{"compound": "Sn₃Cu₂Au", "space_group": "P1̄, No. 2", "system": "neutral copper on the tin site (next to 2 Au and 4 Cu), 24-atom cell, chemical potentials of the pure elements", "method": "PBEsol", "energy of formation [eV]": 1.21}
{"compound": "RuNiAl2", "system": "(110) film, about 10 Å thick, with Ge for the outermost Al", "method": "PBEsol", "⟨dNN⟩ [Å]": 2.500, "thickness between the outermost atoms [Å]": 8.480, "shortest interatomic distance between a substituted site and the remainder of the film [Å]": 2.517}
{"compound": "ordered CuIn₀.₅Ga₀.₅O₂", "space_group": "P3̄m1, No. 164", "system": "neutral indium vacancy, 32-atom cell, chemical potentials of the pure elements", "method": "PBE+D3(BJ)", "remark": "doubtful: it includes the strain energy of another functional's geometry", "energy of formation [eV]": 5.86}
{"compound": "Ga3AlO6", "space_group": "R3", "system": "Ge substituting for Al, 1 in 4", "method": "PBEsol", "a [Å]": 4.986, "c-axis lattice parameter [Å]": 13.42, "avg. dopant–NN distance (6 neighbors) [Å]": 1.964, "ΔV_atom/V_atom [%]": 2.162}
{"compound": "ZnCo2S4", "space_group": "Fd-3m", "method": "PBE", "theoretical density [g/cm^3]": 4.632, "⟨dNN⟩ [Å]": 2.277, "a [Å]": 9.631, "mean nearest-neighbour (NN) distance of zinc for a coordination number of 4 [Å]": 2.351}
{"compound": "MoSSe", "space_group": "P6̄m2, No. 187", "method": "HSE06@PBE", "calculated width of the largest electronic gap close to EF [eV]": 1.155, "calculated electronic gap between occupied and empty levels [eV]": 1.155, "experiment": "MoSSe (Janus 1H monolayer, P3m1): optical gap = 1.75 eV (monolayer, 77 K, photoluminescence)"}
{"compound": "Y2ScInN4", "space_group": "P4mm", "system": "S substituting for N (next to 4 In, 1 Sc and 1 Y), 1 in 16", "method": "LDA", "calculated width of the largest electronic gap close to EF [eV]": 0.357, "calculated electronic gap between occupied and empty levels [eV]": 0.000}
{"compound": "beta-tin silicon", "system": "(110) surface plane, 10.2 Å slab", "method": "PBE", "⟨dNN⟩ [Å]": 2.464, "slab thickness between the outermost nuclei [Å]": 8.520, "shortest interatomic contact [Å]": 2.447}
{"compound": "ordered Al₂Hf₀.₅Zr₀.₅O₅", "space_group": "Amm2, No. 38", "method": "MACE-MPA-0 (machine-learned potential)", "formation energy per atom [eV per atom]": -3.28}
{"compound": "ZrBeSi", "space_group": "P63/mmc", "system": "(11-20) surface, 7.4 Å film", "method": "HSE06", "remark": "doubtful: the k-points may have missed a band edge, or a crossing of bands", "calculated band gap [eV]": 0.18}
{"compound": "CrCsF₄", "space_group": "P6̄2m, No. 189", "method": "PET-OMat-S (machine-learned potential)", "atomic volume [Å³ per atom]": 18.5, "experiment": "volume = 17.28 Å³/atom (293 K, diffraction)"}
{"compound": "ZnHg₂Te₃", "system": "(010)-cut slab, around 13 Å thick, {110} surface in the parent cubic setting, substitutional Se on the outermost Te sites", "method": "PBEsol", "valence band maximum below the vacuum level [eV]": 5.01}
{"compound": "ZrSiC₂", "space_group": "P3m1, No. 156", "system": "neutral silicon vacancy (site 2 of 2), 32-atom cell, chemical potentials of the pure elements", "method": "PBEsol", "energy of formation [eV]": 5.92}
{"compound": "vacancy-ordered double perovskite Rb2SnCl6", "space_group": "Fm-3m", "method": "r²SCAN", "formation energy per atom [eV per atom]": -1.76, "experiment": "formation enthalpy = -1529 kJ/mol, or -1.761 eV/atom (single crystal, 298 K)"}
{"compound": "CrSiTe₃ (chromium silicon telluride)", "system": "neutral chromium on the silicon site in a sheet, 30 atoms/cell", "method": "PBE", "thickness between the outermost atoms [Å]": 3.496, "average outward displacement of the defect's nearest neighbors [Å]": -0.071, "maximum change in position of a host atom [Å]": 0.494}
{"compound": "NiIrTi₂Si₂", "space_group": "Pmn2₁, No. 31", "system": "(100) surface plane, 7.4 Å slab", "method": "MACE-MPA-0 (machine-learned potential)", "surface formation energy [J/m2]": 2.44}
{"compound": "ordered W₀.₅Mo₀.₅S₁.₅Se₀.₅", "space_group": "P3m1, No. 156", "method": "PBE+D3(BJ)", "a [Å]": 3.179, "c-axis lattice parameter [Å]": 24.53}
{"compound": "B2 ruthenium aluminide", "space_group": "Pm3̄m, No. 221", "method": "r²SCAN", "remark": "doubtful: it includes the strain energy of another functional's geometry", "formation energy per atom [eV per atom]": -0.72, "experiment": "formation enthalpy = -120 kJ/mol"}
{"compound": "CdPbSeTe", "space_group": "R3m, No. 160", "system": "phosphorus replacing selenium, on 1 of 7 sublattice sites", "method": "PBEsol", "a [Å]": 4.254, "c-axis lattice parameter [Å]": 20.68, "avg. dopant–NN distance (6 neighbors) [Å]": 2.808, "ΔV_atom/V_atom [%]": -1.440}
{"compound": "ordered Zr₀.₅Ti₀.₅Si", "space_group": "Pmc2₁, No. 26", "method": "PBEsol", "a [Å]": 3.698, "lattice constant b [Å]": 5.136, "c-axis lattice parameter [Å]": 6.736, "theoretical density [g/cm^3]": 5.068, "⟨dNN⟩ [Å]": 2.528, "shortest interatomic contact [Å]": 2.419}
{"compound": "ordered Hf₀.₂₅Zr₀.₂₅Ti₀.₅N", "space_group": "R3̄m, No. 166", "system": "neutral nitrogen vacancy (next to 3 Hf and 3 Ti), 32 atoms/cell", "method": "PBE", "average outward displacement of the defect's nearest neighbors [Å]": 0.058, "maximum change in position of a host atom [Å]": 0.090}
{"compound": "Cd₃CaSi", "space_group": "P4/nmm, No. 129", "method": "PET-MAD-S 1.6 (machine-learned potential)", "K0 [GPa]": 53}
{"compound": "1T-HfS2", "space_group": "P-3m1", "system": "sheet, 5 layers", "method": "HSE06@PBE", "valence band maximum below the vacuum level [eV]": 6.76}
{"compound": "MoO₃ (molybdenum trioxide)", "space_group": "Pm3̄m, No. 221", "method": "PBEsol", "remark": "doubtful", "near-Fermi-level density of states (DOS, window half-width ≈ 0.4 eV) [states/eV per atom]": 0.193}